First-principles data

formula & symmetry & case & theory & remark & E$_f$ [eV per atom] & measured \\
\hline
K$_2$Al$_2$SeS$_3$ & Cm, no. 8 & - & r²SCAN+rVV10 & doubtful: it includes the strain energy of another functional's geometry & -1.36 & - \\
LiMgYAg & Pmm2, no. 25 & SL with (m, n) = (2, 2) & r²SCAN-L & doubtful: it includes the strain energy of another functional's geometry & -0.10 & - \\
Cr$_2$As & Fm-3m, no. 225 & - & RPA@PBEsol & not the ground state; doubtful: it includes the strain energy of another functional's geometry & 0.26 & - \\
Cr$_2$Ru$_5$Rh$_5$ & Pmmm, no. 47 & SL with (m, n) = (1, 1) & r²SCAN & - & 0.10 & - \\
LaFeC2 & Cc & - & PBEsol & - & -0.24 & - \\
PtAlIn & P4/mmm, no. 123 & SL with (m, n) = (2, 2) & MS-B86bl & - & -0.71 & - \\
SrAg$_2$Al & Cmcm, no. 63 & - & PBEsol & - & -0.23 & - \\
IrPtCu & C2/m, no. 12 & - & PBEsol & - & 0.06 & - \\
Ag$_4$InGa & Amm2, no. 38 & SL with (m, n) = (1, 1) & LDA & doubtful: it includes the strain energy of another functional's geometry & -0.03 & - \\
Ti$_6$HfAl & P-3m1, no. 164 & SL with (m, n) = (2, 2) & HSE06 & doubtful: it includes the strain energy of another functional's geometry & -0.11 & - \\
Fe$_4$InGa & P-3m1, no. 164 & SL with (m, n) = (1, 1) & PBEsol & - & 0.04 & - \\
Zr$_2$TeSe & Pmc2$_1$, no. 26 & SL with (m, n) = (1, 1) & AM05 & doubtful: it includes the strain energy of another functional's geometry & -1.08 & - \\
FeCo2Ir2ZnGa2 & P4/mmm & 2 + 2 superlattice & PBEsol & - & -0.25 & - \\
YErPd$_2$As$_2$P$_2$ & P4mm, no. 99 & SL with (m, n) = (1, 1) & PBEsol & - & -0.97 & - \\
HfNiAuSi$_2$ & I-4m2, no. 119 & - & vdW-DF & doubtful: it includes the strain energy of another functional's geometry & -0.21 & - \\
Ca2Pd4SnGeSi2 & P4mm & 1 + 1 superlattice & AM05 & doubtful: it includes the strain energy of another functional's geometry & -0.75 & - \\
matlockite-type BiOBr & - & - & r²SCAN+D3(BJ) & - & -1.39 & formation enthalpy = -297 kJ/mol \\
E-phase TiNiSi & - & - & r²SCAN+rVV10 & - & -0.89 & - \\
TaTiSi2 & P21/m & 4 + 4 superlattice & PBEsol & - & -0.67 & - \\
A-type Y$_2$O$_3$ & - & - & SevenNet-0 (machine-learned potential) & - & -3.52 & Y2O3 (Ia-3): formation enthalpy = -1907 kJ/mol (298 K) \\
Co4Fe2AlGa & Pmmn & 2 + 2 superlattice & r²SCAN & - & -0.34 & - \\
Ti$_2$Al$_2$N & R-3m, no. 166 & - & r²SCAN & - & -0.97 & - \\
EuAuAs & P6$_3$/mmc, no. 194 & - & SevenNet-0 (machine-learned potential) & - & -0.94 & - \\
SrMg2InO & P4/mmm & - & LAK & doubtful: it includes the strain energy of another functional's geometry & -1.03 & - \\
CoPdMnNi & R3m, no. 160 & SL with (m, n) = (1, 1) & vdW-DF-cx & doubtful: it includes the strain energy of another functional's geometry & 0.13 & - \\
Cs$_2$Cd$_2$SbBi & P4mm, no. 99 & - & PBEsol & - & -0.38 & - \\
HgAs2 & P63/mmc & - & mBEEF & doubtful: it includes the strain energy of another functional's geometry & 0.06 & - \\
Co$_2$C & Pnnm, no. 58 & - & r²SCAN & doubtful: it includes the strain energy of another functional's geometry & 0.21 & formation enthalpy = 4 kcal/mol (orthorhombic, 298 K) \\
Mg4Ag6InHg & P21/m & 2 + 2 superlattice & r²SCAN & - & -0.15 & - \\
cubic CaGeO$_3$ perovskite & - & - & PBEsol & - & -2.33 & CaGeO3 (P-1): formation enthalpy = -1280 kJ/mol (298 K, thermochemical tables) \\
HfZrTi2Ir2 & Pmma & 2 + 2 superlattice & GAM & - & -0.64 & - \\
WPt4 & I4/m & - & r²SCAN & - & -0.27 & - \\